First-principles data

Q: What does HSE12 give for KCsBr2 (R-3m, No. 166)?
A: The computed minimum direct band gap is 5.773 eV, the directionally averaged hole effective mass (harmonic mean) is 1.567 m_0, the Voigt–Reuss–Hill shear modulus is 6.43 GPa, the Hill-averaged Young's modulus is 16.45 GPa, the C11 is 19.88 GPa and the C12 is 7.12 GPa.

Q: What does r2SCANh give for Al4ScN5 (I-4m2, No. 119) ([100] axis strained uniaxially by -2.25%)?
A: The computed minimum direct band gap is 3.689 eV.
Experimentally, Sc0.20Al0.80N (wurtzite, P63mc) has a band gap of 5.4 eV (film, optical absorption).